When ZrP2Se6 (space group R3, no. 146) is calculated with r2SCAN+rVV10, the magnetic moment is 0.00 μB/atom.

We ran r2SCAN+rVV10 on In4Se3S2 (space group C2/m) and found that its atomic volume is 28.0 Å³ per atom.

When Sc6GeSe5 (space group C2/m) is calculated with r2SCAN, the magnetic moment is 0.00 μB/atom.

When Gd2WO6 (space group P2_12_12_1, no. 19) is calculated with r2SCAN (on a learned potential's structures, which DFT didn't relax again where its forces were small, with any size correction from that potential's own relaxations), the Em (H_i, lowest-barrier path) is 0.601 eV.

We ran r2SCAN on CaNi4Zn (space group Cmmm) and found that its crystal density is 6.79 g cm⁻³, its decomposition energy (negative if stable) is -3 meV atom⁻¹, its cohesive energy per atom is 3.86 eV/atom and its DOS(EF) is 0.73 per eV per atom.

We ran HSE06 on LiLa4NiO8 (space group Cmmm, no. 65) and found that its calculated lowest direct bandgap is 3.65 eV.

When the (100) face of bunsenite (nickel oxide) (sites: 1) is calculated with RPA, on RPBE's structures, the OH adsorption energy E_ads calculated within the random-phase approximation (RPA) is -0.16 eV.

When Nb18VGa11 (space group C2, no. 5) is calculated with r2SCAN, the magnetic moment is 0.00 μB/atom.

We ran PBEsol on the (14-50) surface of Ta6W (space group R-3) and found that its work function is 4.84 eV.

We ran HSE06, as a correction to r2SCAN+rVV10 on ZrOTe(001) surface (space group P4/nmm, no. 129) and found that its IP (HSE06) is 5.43 eV and its HSE06 electron affinity of the most stable surface is 4.26 eV.

When Ba4SrAu2O8 (space group I4/mmm, no. 139) is calculated with r2SCAN, the crystal density is 7.52 g cm⁻³, the decomposition energy (negative if stable) is 37 meV atom⁻¹ and the cohesive energy per atom is 4.71 eV/atom.

When Ti3NbSi3 (space group Pm-3m, no. 221) is calculated with r2SCAN, the crystal density is 4.24 g cm⁻³, the cohesive energy per atom is 5.07 eV/atom and the DOS(EF) is 0.716 per eV per atom.

We ran r2SCAN+rVV10 on AgCdAlTe3 (space group P-4) and found that its elastic shear modulus is 15 GPa and its modulus of elasticity is 42 GPa.

We ran r2SCAN on ZrMoN2 (space group Pnma, no. 62) (species: N2) and found that its N2 release energy is 2.45 eV per molecule and its relative mass loss Δm/m0 for the first N2 release step is 6.5 %.

When magnesium gallate (space group P4_122, no. 91) is calculated with HSE06, the magnetic moment is 0.00 μB/atom.

We ran r2SCAN on HoTiTaO6 (space group P2_1/c, no. 14) (remark: 4f moments left out) and found that its magnetic moment is 0.00 μB/atom.

We ran r2SCAN+U on triclinic nickel metavanadate and found that its E_f is -2.11 eV/atom.

We ran r2SCAN on Hf3Ni4Ge4(121) surface (space group Immm, no. 71) and found that its E_ads of CO (r2SCAN) is -1.964 eV.

When Th5Pb3 (space group P6_3/mcm, no. 193) is calculated with r2SCAN, the elastic shear modulus is 33 GPa and the modulus of elasticity is 86 GPa.

We ran r2SCAN on rock-salt LuS (space group Fm-3m) and found that its magnetic moment is 0.00 μB/atom.

We ran HSE06 on BaPt2S3 (space group P4_12_12, no. 92) and found that its calculated lowest direct bandgap is 2.28 eV.

When RhPt7 (space group Fm-3m, no. 225) is calculated with r2SCAN, the maximum local moment m_max is 0.80 μB, the magnetisation μ0M is 0.31 T and the magnitude of the spin polarization at the Fermi level is 12 %.

We ran r2SCAN on B2 MgAg (space group Pm-3m, no. 221) and found that its elastic shear modulus is 32 GPa and its modulus of elasticity is 84 GPa.

We ran r2SCAN on Hf5AlPb2 (space group I4/mcm, no. 140) and found that its atomic volume is 21.5 Å³ per atom.

We ran r2SCAN on NaGeAs (space group P63mc) and found that its magnetic moment is 0.00 μB/atom.

When tin sesquioxide (space group R-3, no. 148) is calculated with G0W0 with spin-orbit coupling, the calculated VBM–CBM gap is 3.99 eV.

We ran r2SCAN on cubic GaMo4Se8 (remark: the magnetic order is undecided) and found that its maximum local moment m_max is 0.20 μB, its magnetisation μ0M is 0.04 T and its energy change from FM to the most stable non-FM ordering is 1 meV per magnetic atom.

When wurtzite-kesterite Ag2ZnSiS4 is calculated with HSE06, the atomic volume is 21.2 Å³ per atom.

We ran HSE06 on alpha-SnO (space group P4/nmm) and found that its calculated VBM–CBM gap is 0.75 eV. Experimentally, it has a band gap of 0.7 eV.

When interstitial H in rock-salt CdS (space group Fm-3m) is calculated with a hydrogen-like model (on r2SCAN+rVV10's band mass) (remark: a hydrogen-like estimate), the deepest defect transition level, from the nearer of the VBM and CBM is 0.00 eV and the EC − ED is 0.00 eV.

We ran r2SCAN on MnFe4Si3(100) surface (space group Amm2, no. 38) and found that its specific surface energy is 1.83 J/m2.

When ZnInAsTe (space group R3m, no. 160) (pair: In Zn) is calculated with a learned potential, the ML-potential energy change for the most favourable interchange of two atoms (ML-relaxed cells, not DFT-relaxed) is 0.38 eV and the lowest alternative site-ordering energy with the crystal as zero, by MLIP on cells optimised with the MLIP and not DFT (smallest cells, or any cell when clearly below zero) is 37 meV atom⁻¹.